Calculated properties

Task: estimate the LDA result for monoclinic Na2LaBiS4 (P2/m, monoclinic).
Answer: volume 23.2 Å³/atom

Q: What does MACE-MPA-0 (machine-learned potential) give for tetragonal MoNiCu2 (P4mm, tetragonal)?
A: The volume is 12.7 Å³/atom.

Q: What does GGA-PBEsol give for orthorhombic ScAlTa2O8 (Cmmm, orthorhombic)?
A: The volume is 11.0 Å³/atom.

Task: estimate the HSE result for tetragonal Ga2Te2Se (I41md, tetragonal).
Answer: volume 35.1 Å³/atom

Q: What does PET-OMat-S (machine-learned potential) give for HfWNb2C4 (Pmmm)?
A: The volume is 11.4 Å³/atom.

Task: estimate the r²SCAN result for orthorhombic LaPd4Cu (Cmmm, orthorhombic).
Answer: volume 17.8 Å³/atom

Q: What does GGA-PBEsol give for Au (Fm-3m)?
A: The volume is 17.0 Å³/atom.
Measurements on it find a volume of 16.96 Å³/atom (diffraction).

Q: What does HSE06+D3 give for monoclinic ordered Sr0.5Ca0.5I1.5Br0.5 (C2/m, monoclinic)?
A: The volume is 43.0 Å³/atom.

Q: What does r²SCAN give for tetragonal Nb3VPt6Zn2 (I4mm, tetragonal)?
A: The volume is 15.2 Å³/atom.

Task: estimate the HSE12s result for tetragonal MoRu3Al2 (P4/mmm, tetragonal).
Answer: volume 13.5 Å³/atom

Task: estimate the rev-vdW-DF2 result for orthorhombic BaMg3O4 (Cmmm, orthorhombic).
Answer: volume 12.5 Å³/atom

Task: estimate the r²SCAN result for orthorhombic ordered Mo0.25W0.75 (Immm, orthorhombic) (-1% biaxial strain in the (010) plane).
Answer: volume 15.7 Å³/atom

Q: What does r²SCAN give for RbAu5 (P6/mmm)?
A: The volume is 22.0 Å³/atom.
When it is measured, the volume is 21.30 Å³/atom (diffraction).

Q: What does PET-MAD-S 1.6 (machine-learned potential) give for GaVO4 (C2/m)?
A: The volume is 11.4 Å³/atom.

Task: estimate the N12 result for orthorhombic MgCd2Se2Te (Imm2, orthorhombic).
Answer: volume 29.6 Å³/atom

Task: estimate the WC result for trigonal GaAl2N3 (P3m1, trigonal).
Answer: volume 11.0 Å³/atom